| crystal | symmetry | case | measured | functional | remark | result |
|---|---|---|---|---|---|---|
| tetragonal barium iridium oxide (Ba2IrO4) | No. 139 | -0.8% biaxial strain parallel to (100) | unstrained Ba2IrO4 (K2NiF4-type layered perovskite, tetragonal, I4/mmm): a = 4.03, c = 13.333 Å | r2SCAN | - | lattice constant c 13.25 Å; density 8.289 g/cm³; mean distance to the nearest neighbour 2.199 Å; shortest distance from Ir to its first shell of neighbours 1.989 Å; longest distance from Ir to its first shell of neighbours 2.054 Å; strain normal to the (100) plane 0.649 % |
| monoclinic CsHMoO9P2 | No. 14 | - | a = 6.265, b = 14.231, c = 9.67 Å (single crystal, single-crystal X-ray diffraction, on the paper's own axes) | r2SCAN | doubtful: two programs disagree under PBEsol | lattice constant c 10.01 Å |
| tetragonal barium gallium niobium oxide (Ba2GaNbO6) | No. 123 | -2.4% strain applied along the [100] axis | - | HSE06 | - | lattice constant c 8.254 Å; density 6.783 g/cm³; mean distance to the nearest neighbour 2.119 Å; shortest distance from Ba to its first shell of neighbours 2.711 Å; longest distance from Ba to its first shell of neighbours 3.024 Å; mean transverse strain 0.763 % |
| rhombohedral Mg5SSeTe3 | No. 160 | -2.4% strain applied along the [1-100] axis | - | HSE06 | - | lattice constant c 54.13 Å; density 3.468 g/cm³; mean distance to the nearest neighbour 2.613 Å; shortest distance from S to its first shell of neighbours 2.440 Å; longest distance from S to its first shell of neighbours 2.597 Å; mean transverse strain 0.786 % |